Calculated properties

Task: estimate the HSE06 result for strontium pyrotantalate in P21/c, No. 14.
Answer: calculated electronic band gap 4.5 eV
As measured, Sr2Ta2O7 (Cmcm) has a band gap of 4.6 eV.

Q: What does r2SCAN give for LiZnP in F-43m?
A: The bulk modulus B0 is 70 GPa.

Task: estimate the r²SCAN+rVV10 result for ZrSe5 in Cmcm, No. 63.
Answer: theoretical density 5.11 g/cm³, signed distance to the hull of all other phases (positive above) 37 meV/atom, cohesive energy 4.04 eV atom⁻¹ and N(EF) 0.01 per eV per atom

Task: estimate the r2SCAN result for Ta2BC in Pmmn.
Answer: formation enthalpy -0.8 eV atom⁻¹

Q: What does r²SCAN+U give for V3MoO6 in R3, No. 146?
A: The net magnetization per magnetic atom after relaxation of the spin directions is 0.00 μB.

Task: estimate the r2SCAN result for KCuO2 in Cmcm.
Answer: theoretical density 3.24 g/cm³, signed distance to the hull of all other phases (positive above) -81 meV/atom and cohesive energy 3.77 eV atom⁻¹

Task: estimate the r2SCAN result for the (110) facet of Mg2BeN2 in I4/mmm, No. 139.
Answer: ionization potential (IP) 4.6 eV

Task: estimate the HSE06 result for dipotassium sulfate in Pnma, No. 62.
Answer: calculated Eg (direct) 7.37 eV

Q: What does r2SCAN give for GdYAl in Pnma, No. 62?
A: The calculated electronic band gap is 0.0 eV.

Q: What does r2SCAN give for Mn4Co8Ga3Ge in R-3m, No. 166 (remark: the magnetic order is undecided)?
A: The maximum on-site magnetic moment is 3.02 μB, the volume magnetization μ0M is 1.15 T, the magnitude of the spin polarisation P at the Fermi energy is 40 % and the energy change from FM to the most stable non-FM ordering is 1 meV per magnetic atom.

Q: What does r2SCAN give for the (10-11) facet of PrFeCo4 in P-6m2, No. 187?
A: The surface energy σ is 2.0 J/m^2.

Task: estimate the HSE06 result for TiV2O4 in C2/m, No. 12.
Answer: mean atomic volume 10 Å3/atom

Q: What does r2SCAN give for LuAgGe in P-62m, No. 189?
A: The formation enthalpy is -0.6 eV atom⁻¹.

Q: What does HSE06 give for antiperovskite Sr3BiN?
A: The calculated electronic band gap is 0.9 eV.
Measurements on it find a band gap of 0.89 eV (powder, diffuse reflectance).

Q: What does r2SCAN give for AlSI in P21/m, No. 11?
A: The formation enthalpy is -1.0 eV atom⁻¹.

Task: estimate the r2SCAN result for K8Sb2Se in Immm, No. 71.
Answer: formation enthalpy -0.7 eV atom⁻¹

Q: What does r²SCAN+U give for Cs2V5O13 in I4mm, No. 107?
A: The bulk modulus B0 is 19 GPa.

Task: estimate the r2SCAN result for MnCo5Al4 in P4/mmm, No. 123.
Answer: formation enthalpy -0.5 eV atom⁻¹

Q: What does r²SCANh give for tetragonal double perovskite barium yttrium tantalate?
A: The formation enthalpy is -3.5 eV atom⁻¹.

Q: What does r2SCAN give for FeAl2B2 in P4/mbm, No. 127?
A: The theoretical density is 4.59 g/cm³, the signed distance to the hull of all other phases (positive above) is 61 meV/atom, the cohesive energy is 4.97 eV atom⁻¹ and the N(EF) is 0.30 per eV per atom.

Q: What does r²SCAN+rVV10 give for TiAsTe in Immm, No. 71?
A: The modulus of rigidity is 73 GPa and the Young's modulus of elasticity is 174 GPa.

Task: estimate the r2SCAN result for hexagonal tantalum disilicide.
Answer: bulk modulus B0 196 GPa
Experiment gives it a bulk modulus of 192.5 GPa (295 K, resonant ultrasound spectroscopy).

Q: What does GW (G₀W₀@r²SCAN) give for bixbyite scandium sesquioxide?
A: The calculated electronic band gap is 6.5 eV.
Measurements on Sc2O3 (Ia-3) find a band gap of 6.3 eV (bixbyite).

Q: What does r2SCAN give for ScSbTe3 in R3m, No. 160?
A: The modulus of rigidity is 17 GPa and the Young's modulus of elasticity is 41 GPa.

Q: What does G₀W₀@HSE06 give for aluminium iodate in P63, No. 173?
A: The smallest direct quasiparticle gap from G0W0 on top of HSE06 is 6.32 eV and the smallest vertical gap relative to the band gap Eg, both from HSE06-based G₀W₀ is 0.08 eV.

Task: estimate the r²SCAN+rVV10 result for ordered CdTe0.5Se0.5 in P-4m2, No. 115.
Answer: modulus of rigidity 14 GPa and Young's modulus of elasticity 38 GPa

Task: estimate the OFR2 result for A15 Mo3Os.
Answer: calculated electronic band gap 0.0 eV
In experiments on Mo3Os (Pm-3n), the band gap is 0 eV (A15, a metal, no gap).

Task: estimate the r2SCAN result for Ba4GdCu3O9 in Pm-3n.
Answer: modulus of rigidity 55 GPa and Young's modulus of elasticity 142 GPa

Task: estimate the r2SCAN result for Y3RuO7 in Amm2, No. 38.
Answer: mean atomic volume 13 Å3/atom

Task: estimate the r2SCAN result for FeAlGe in Fddd, No. 70.
Answer: formation enthalpy 0.0 eV atom⁻¹

Q: What does spin-polarised G₀W₀@HSE06 (with PBEsol+U's spin-orbit coupling added) give for γ-Ti3O5 in C2/c?
A: The energy separation between spin-up and spin-down conduction band minima from one-shot GW on HSE06 with spin-orbit interaction is 0.07 eV, the HSE06+G0W0 band gap with spin-orbit coupling is 0.76 eV and the separation between the CBM and the lowest empty d state in spin-orbit-corrected one-shot GW starting from HSE06 is 0.00 eV.

Task: estimate the r2SCAN result for La2Ti2O7 in Cmc21.
Answer: theoretical density 5.78 g/cm³, signed distance to the hull of all other phases (positive above) 7 meV/atom and cohesive energy 7.00 eV atom⁻¹
Measurements on La2Ti2O7 (P21) find a density of 5.6 g/cm³.